{"compound": "monoclinic S8 Sn3 Zr1", "space_group": "P2/m, No. 10", "method": "PET-OMat-S+D3(BJ) (machine-learned potential)", "Voigt–Reuss–Hill shear modulus [GPa]": 22.63, "Hill-averaged Young's modulus [GPa]": 56.77, "ν_VRH": 0.255}
{"compound": "tetragonal Co1 Fe1 Ni4 Pt6", "space_group": "I4/mmm, No. 139", "method": "MACE-MPA-0 (machine-learned potential)", "Voigt–Reuss–Hill shear modulus [GPa]": 85.65, "Hill-averaged Young's modulus [GPa]": 226.7, "largest normal-mode wavenumber at the simulation cell's Brillouin-zone center [cm⁻¹]": 231.1, "energy relative to the composition-weighted average of CoPt3Ni2 and FePt3Ni2 in their P4/mmm forms [meV atom⁻¹]": -5.327, "ν_VRH": 0.323, "aggregate compressional wave velocity V_P [km s⁻¹]": 4.600}
{"compound": "WGeSi", "space_group": "I4mm", "method": "MACE-MPA-0 (machine-learned potential)", "Voigt–Reuss–Hill shear modulus [GPa]": 149.7, "Hill-averaged Young's modulus [GPa]": 364.1, "C11 [GPa]": 388.1, "C12 [GPa]": 154.4, "C13 [GPa]": 107.1, "C33 [GPa]": 409.1}
{"compound": "face-centered cubic gold", "method": "SevenNet-l3i5 (machine-learned potential)", "Voigt–Reuss–Hill shear modulus [GPa]": 9.85, "Hill-averaged Young's modulus [GPa]": 28.87, "C11 [GPa]": 154.2, "C12 [GPa]": 131.5, "C44 [GPa]": 8.96, "ν_VRH": 0.465, "experimental value": "shear modulus 28 GPa (fcc, polycrystal), Young's modulus 80 GPa (fcc, 293 K), C11 186 GPa (fcc, single crystal, 298 K), C12 157 GPa (fcc), C44 41.5 GPa (fcc, single crystal, 298 K), Poisson's ratio 0.44 (annealed)"}
{"compound": "NbMoB4", "space_group": "P6/mmm", "method": "SevenNet-l3i5 (machine-learned potential)", "Voigt–Reuss–Hill shear modulus [GPa]": 89.93, "Hill-averaged Young's modulus [GPa]": 244.7, "C11 [GPa]": 454.6, "C12 [GPa]": 239.5, "C13 [GPa]": 209.8, "C33 [GPa]": 409.8}
{"compound": "monoclinic Ga1 N8 Sc1 Y6", "space_group": "C2/m, No. 12", "method": "PET-OMat-S (machine-learned potential)", "Voigt–Reuss–Hill shear modulus [GPa]": 93.27, "Hill-averaged Young's modulus [GPa]": 233.6, "ν_VRH": 0.252}
{"compound": "TaTiMo10", "space_group": "I4/mmm", "method": "MACE-MPA-0 (machine-learned potential)", "Voigt–Reuss–Hill shear modulus [GPa]": 102.7, "Hill-averaged Young's modulus [GPa]": 274.9, "largest normal-mode wavenumber at the simulation cell's Brillouin-zone center [cm⁻¹]": 252.3, "energy relative to the composition-weighted average of TiMo5 and TaMo5 in their P4/mmm forms [meV atom⁻¹]": -3.279}
{"compound": "face-centered cubic metallic silver", "method": "EAM (force field)", "Voigt–Reuss–Hill shear modulus [GPa]": 29.83, "Hill-averaged Young's modulus [GPa]": 81.69, "C11 [GPa]": 124.7, "C12 [GPa]": 93.77, "C44 [GPa]": 46.23, "ν_VRH": 0.369, "experimental value": "shear modulus 30.3 GPa (293 K, isotropic aggregate), Young's modulus 76 GPa (fcc, 293 K), C11 119 GPa (single crystal), C12 93 GPa (single crystal, 300 K), C44 46.1 GPa, Poisson's ratio 0.37 (fcc, 298 K)"}